Zr3RuRh2 (P-3m1), Hf-on-Zr substitution (Hf_Zr) (next to 5 Rh and 3 Ru), 1 of 18 replaced / r²SCAN+D3(BJ)+SOC / D(E) averaged from about 0.4 eV below to about 0.4 eV above E_F: 0.837 states/eV per atom
cubic potassium copper fluoride / r²SCAN / D(E) averaged from about 0.4 eV below to about 0.4 eV above E_F: 0.341 states/eV per atom
Zr4N5 (C2/m), neutral missing Zr atom (V_Zr) (site 1 of 2), periodic cell with 27 atoms / r²SCAN / D(E) averaged from about 0.4 eV below to about 0.4 eV above E_F: 0.355 states/eV per atom
Hf4PtGa3 (Pmm2), neutral Ga-on-Pt antisite (Ga_Pt), periodic cell with 32 atoms / PBEsol / D(E) averaged from about 0.4 eV below to about 0.4 eV above E_F: 0.620 states/eV per atom
TiVO3 (R32), neutral O vacancy (site 1 of 2), 40-atom cell / r²SCAN (remark: not the ground state) / D(E) averaged from about 0.4 eV below to about 0.4 eV above E_F: 0.282 states/eV per atom / spin polarization P close to the Fermi level: -27.64 % / cell spin magnetic moment: 16 Bohr magnetons / maximum local spin moment: 1.852 Bohr magnetons
Sr2Pd3CuZn4 (P-4m2), Au-on-Zn substitution (Au_Zn) (site 3 of 3), 12.5% Au substitution / vdW-DF-cx / D(E) averaged from about 0.4 eV below to about 0.4 eV above E_F: 0.377 states/eV per atom
Au3Ag (Cmmm), neutral Au vacancy (next to 4 Ag and 8 Au), 32-atom cell / PBEsol / D(E) averaged from about 0.4 eV below to about 0.4 eV above E_F: 0.276 states/eV per atom
ScZrNi2 (Fm-3m), neutral Zr-on-Ni antisite (Zr_Ni), periodic cell with 32 atoms / PBEsol / D(E) averaged from about 0.4 eV below to about 0.4 eV above E_F: 0.980 states/eV per atom
Ba5V5O14 (P-3m1), Hf-on-vanadium substitution (Hf_V) (site 2 of 3), 1 of 5 replaced / BEEF-vdW / D(E) averaged from about 0.4 eV below to about 0.4 eV above E_F: 0.361 states/eV per atom / spin polarization P close to the Fermi level: 79.17 % / cell spin magnetic moment: 4 Bohr magnetons / maximum local spin moment: 1.603 Bohr magnetons
CaYNi2As2 (P63/mmc), neutral Y-on-Ca antisite, 36-atom cell / PBEsol / D(E) averaged from about 0.4 eV below to about 0.4 eV above E_F: 0.535 states/eV per atom
alpha-TiAu / BEEF-vdW / D(E) averaged from about 0.4 eV below to about 0.4 eV above E_F: 0.619 states/eV per atom
Co2NiCu5 (Pmm2), neutral Co-on-Cu antisite (site 4 of 5), 32-atom cell / PBEsol / D(E) averaged from about 0.4 eV below to about 0.4 eV above E_F: 0.832 states/eV per atom / spin polarization P close to the Fermi level: -50.63 % / cell spin magnetic moment: 15.3 Bohr magnetons / maximum local spin moment: 1.619 Bohr magnetons
AuAg14Zn (Amm2), neutral Au-on-Ag antisite (Au_Ag) (site 6 of 7), periodic cell with 32 atoms / SOGGA / D(E) averaged from about 0.4 eV below to about 0.4 eV above E_F: 0.260 states/eV per atom
Mn3SnC (Pm-3m) / PBEsol / D(E) averaged from about 0.4 eV below to about 0.4 eV above E_F: 0.812 states/eV per atom / spin polarization P close to the Fermi level: -29.81 % / maximum local spin moment: 0.965 Bohr magnetons [experimental value: ordered moment 2.5 μB (cubic antiperovskite, for Mn, 6 K, neutron powder diffraction)]
ordered Hf0.5Zr0.5NiGe2 (P4mm) / HSE06 / D(E) averaged from about 0.4 eV below to about 0.4 eV above E_F: 0.424 states/eV per atom
Y2Cr2CSi2 (C2/m), Ge-on-Si substitution (Ge_Si), 1 of 8 replaced / r²SCAN / D(E) averaged from about 0.4 eV below to about 0.4 eV above E_F: 0.456 states/eV per atom